First-principles data

Task: estimate the AM05 result for ordered PbSe0.5S0.5 in P4/mmm.
Answer: mean atomic volume 28.0 Å³/atom

Q: What does DFT-LDA give for the ordered Zr0.5Ti0.5Ge0.5Si1.5 (1 0 0) surface in C2 (8.6 Å thick)?
A: The DOS near EF (about ±0.2 eV) is 0.457 states/eV per atom.

Q: What does DFT (PBEsol) give for Ta2NbWO8 in Imm2?
A: The unit cell dimension a is 6.952 Å, the b is 6.956 Å, the c-axis lattice parameter is 5.714 Å, the theoretical density is 9.214 g/cm^3, the average nearest-neighbour interatomic distance is 1.993 Å and the Ta–neighbour distance averaged over the 6 closest atoms is 2.050 Å.

Task: estimate the DFT-LDA result for Si_Al in a sheet of AlN (sublattice concentration 1/16).
Answer: unit cell dimension a 3.090 Å, thickness d from the bottommost to the topmost atom 0.000 Å, ⟨dNN⟩ (dopant site, 3-fold coordination) 1.683 Å and relative variation of the area per atom -0.541 %

Task: estimate the DFT (PBEsol) result for the ordered Hg0.5Zn0.5Te (11-20) surface in R3m (8.9 Å thick).
Answer: ionization energy 5.09 eV

Task: estimate the DFT (PBEsol) result for alpha-quartz SiO2.
Answer: formation enthalpy -2.88 eV/atom
Experiment gives it a formation enthalpy of -910.6 kJ/mol (298.15 K, CODATA key value).

Task: estimate the PBE+D3(BJ) result for BiSb2Te3 in P3m1.
Answer: calculated occupied-unoccupied gap 0.141 eV

Task: estimate the PET-OMat-S (machine-learned potential) result for Ni2Al5 in C2/m.
Answer: isotropic shear modulus μ (Hill approximation) 41.62 GPa, Hill Young's modulus EH 110.7 GPa, VRH Poisson's ratio 0.330, isotropic aggregate VP 6.185 km/s, transverse acoustic velocity vT in polycrystalline form 3.119 km/s and ΘD (elastic) 432.1 K

Task: estimate the r2SCAN meta-GGA result for the CrSi2 (1 1 0) surface in I4/mmm (13.1 Å thick) (remark: doubtful).
Answer: calculated band-gap energy 0.00 eV
Experimentally, bulk CrSi2 (phase not stated) has a band gap of 0.3 eV (single crystal, thermal gap from resistivity slope, high-temperature resistivity).

Q: What does DFT (PBEsol) give for YTeF in P4/nmm?
A: The calculated direct gap Eg,dir is 0.316 eV.

Q: What does DFT (PBEsol) give for AgGa4 in Ccce?
A: The theoretical density is 7.021 g/cm^3, the average nearest-neighbour interatomic distance is 2.626 Å, the unit cell dimension a is 5.456 Å, the c-axis lattice parameter is 5.608 Å and the Ag–neighbour distance averaged over the 8 closest atoms is 2.682 Å.

Q: What does rev-vdW-DF2 give for the ordered Hf0.5Zr0.5O2 (1 0 0) surface in Pmmn (7.2 Å thick) (remark: doubtful: it includes the strain energy of another functional's geometry)?
A: The surface energy is 1.29 J m-2.